r2SCAN+rVV10 gives MgBe4Te4S (space group R3m) a compression modulus of 60 GPa.
r2SCAN predicts that SrBe3O4 (space group P-62c) has a compression modulus of 148 GPa.
r2SCAN gives PdSe (space group P42/m, tetragonal) a compression modulus of 103 GPa.
r2SCAN+rVV10 gives olivine Li2ZnBr4 a compression modulus of 15 GPa.
r2SCAN gives HfGeO4 (space group I41/a) a compression modulus of 238 GPa. In experiments on it, the bulk modulus is 242 GPa.
r2SCAN+U gives FeGaRh2O6 (space group R3, rhombohedral) a compression modulus of 236 GPa.
r2SCAN predicts that Y4C3 (space group I-43d, cubic) has a compression modulus of 81 GPa.
r2SCAN predicts that dolomite-type MgSn(BO3)2 has a compression modulus of 154 GPa.
r2SCAN predicts that Mo3S4 (space group R-3, rhombohedral) has a compression modulus of 70 GPa.
r2SCAN+rVV10 gives RbCuTeS3 (space group P213, cubic) a compression modulus of 15 GPa.
r2SCAN gives AgAlGeSe4 (space group I-4) a compression modulus of 36 GPa.
r2SCAN predicts that GaP (space group P42/mnm) has a compression modulus of 80 GPa. When GaP (zincblende, F-43m) is measured, the bulk modulus is 88.7 GPa.
r2SCAN gives BaMgSiS4 (space group Ama2, orthorhombic) a compression modulus of 36 GPa.
r2SCAN+rVV10 gives Al2BiP (space group I-42d, tetragonal) a compression modulus of 66 GPa.
r2SCAN gives MnCu4Sn (space group F-43m, cubic) a compression modulus of 126 GPa.
PBEsol gives Co2Be2Si (space group I4/mmm, tetragonal) a compression modulus of 211 GPa.
r2SCAN predicts that Y5N3S2 (space group R-3m, rhombohedral) has a compression modulus of 132 GPa.
r2SCAN+U predicts that MgWO4 (space group P-43m) has a compression modulus of 113 GPa. In experiments on MgWO4 (wolframite, P2/c), the bulk modulus is 160 GPa (powder, high-pressure x-ray diffraction).
r2SCAN predicts that Pb2LaAl3O8 (space group Pn-3m) has a compression modulus of 104 GPa.
r2SCAN predicts that Hg3ZnAs2Br2 (space group Pc) has a compression modulus of 11 GPa.
PBEsol predicts that PdHgAs (space group I4/mmm, tetragonal) has a compression modulus of 95 GPa.
r2SCAN+rVV10 predicts that MgHf3S6 (space group C2/m, monoclinic) has a compression modulus of 80 GPa.
r2SCAN gives LaHTe (space group P-6m2) a compression modulus of 64 GPa.
r2SCAN gives Sc4Zr2SiS5 (space group C2/m) a compression modulus of 106 GPa.
r2SCAN gives AlOF (space group Cmmm) a compression modulus of 165 GPa.
r2SCAN predicts that Al2Si7C7N2 (space group Cmc21, orthorhombic) has a compression modulus of 223 GPa.
r2SCAN gives Y3Zr9Pt9Au3Sb16 (space group R3, rhombohedral) a compression modulus of 118 GPa.
r2SCAN gives VIrGe (space group F-43m, cubic) a compression modulus of 205 GPa.
r2SCAN gives ZnAl2SiAs4 (space group I-42m, tetragonal) a compression modulus of 76 GPa.
r2SCAN predicts that NiTaN2 (space group C2/m, monoclinic) has a compression modulus of 220 GPa.
r2SCAN+U predicts that CrIr2V3O12 (space group Imm2, orthorhombic) has a compression modulus of 110 GPa.
r2SCAN predicts that Ti3Po2O10 (space group C2/c, monoclinic) has a compression modulus of 139 GPa.